First-principles data

1. HgZnTe2 (space group I-42d), at 4.5 GPa: r²SCAN cell volume per atom 29.2 Å3/atom
2. Cd2ZnS3 (space group Imm2): LDA cell volume per atom 22.3 Å3/atom
3. PdNiAs (space group P-62m): r²SCAN cell volume per atom 13.8 Å3/atom
4. TiMo3S2Se6 (space group P3m1), -3% isotropic strain within the (0001) plane: GFN1-xTB (tight binding) (remark: doubtful: it relaxed to a cell whose proportions differ from the given one's by over 8%) cell volume per atom 18.5 Å3/atom
5. Ta3CN2 (space group Amm2): r²SCAN cell volume per atom 11.6 Å3/atom
6. TiMoS3Se (space group P3m1), +2.25% strain applied along the [11-20] axis: rVV10 cell volume per atom 19.9 Å3/atom
7. YHfRu2 (space group P4/mmm): HSEsol cell volume per atom 17.6 Å3/atom
8. Y2Ru2GeSi (space group P4mm), at p = 4 GPa: CHGNet 0.3.0 (machine-learned potential) cell volume per atom 18.8 Å3/atom
9. Cs4AgI3 (space group Cmmm), at 8 GPa: r²SCAN cell volume per atom 38.2 Å3/atom
10. W2AlC (space group P63/mmc): PET-OMat-S (machine-learned potential) cell volume per atom 13.5 Å3/atom
11. Co4Cu5 (space group I4/mmm): r²SCAN (remark: doubtful: the cell isn't fully relaxed) cell volume per atom 11.2 Å3/atom
12. YCrF6 (space group R-3), -1.5% isotropic strain within the (0001) plane: PBE0 cell volume per atom 16.5 Å3/atom
13. Hg4Zn4S7Se (space group P3m1): r²SCAN cell volume per atom 23.0 Å3/atom
14. Ta2WSi6 (space group C222): r2SCAN+SOC cell volume per atom 14.0 Å3/atom
15. RbIn4I5 (space group I4/m), +2.25% isotropic strain within the (001) plane: r2SCAN+rVV10 cell volume per atom 44.2 Å3/atom
16. Zn4SnGeO8 (space group C2/m): HSE06 cell volume per atom 11.1 Å3/atom
17. PtAg3 (space group Pm-3m), +1% uniaxial strain along [111]: PBEsol cell volume per atom 16.2 Å3/atom
18. Heusler ScCu2In (space group Fm-3m): HSE12s cell volume per atom 16.5 Å3/atom [expt.: volume 16.09 Å³/atom (diffraction)]
19. MgCdZn2S4 (space group P-42m), -2% isotropic strain within the (001) plane: HSE06 cell volume per atom 21.6 Å3/atom
20. AlVO4 (space group C2/m): HSE12 cell volume per atom 10.5 Å3/atom
21. zircon-type LuPO4, +3% strain applied along the [001] axis: r²SCAN cell volume per atom 11.6 Å3/atom [expt.: unstrained LuPO4 (I41/amd): volume 11.44 Å³/atom (298 K, diffraction)]
22. Ba6Se3TeS2 (space group C2/m), -3% isotropic strain within the (001) plane: r²SCAN cell volume per atom 35.2 Å3/atom
23. CaHfNb2B8 (space group Immm): HSE06 cell volume per atom 9.8 Å3/atom
24. Rb2HfClBr5 (space group I4mm): MS1 cell volume per atom 35.5 Å3/atom
25. Y6Ge3Se2S (space group C2/m): r2SCAN+D3(BJ)-ATM cell volume per atom 24.3 Å3/atom
26. LuNiCuZn (space group R3m): r2SCAN+rVV10 cell volume per atom 15.7 Å3/atom
27. Cs2PtH4 (space group I4/mmm): r²SCAN cell volume per atom 24.3 Å3/atom
28. Zr3Mg2 (space group R-3m): r²SCAN cell volume per atom 22.3 Å3/atom
29. C4S6 (space group P21/c): rVV10 cell volume per atom 19.1 Å3/atom [expt.: volume 19.62 Å³/atom (293 K, diffraction)]
30. MgZnO2 (space group P-6m2), +2% isotropic strain within the (10-10) plane: r²SCAN cell volume per atom 11.3 Å3/atom
31. TaGe2 (space group I4/mmm): mBEEF cell volume per atom 15.7 Å3/atom [expt.: TaGe2 (P6222): volume 15.79 Å³/atom (diffraction)]
32. VMoPt4 (space group Pmmm): r²SCAN cell volume per atom 14.8 Å3/atom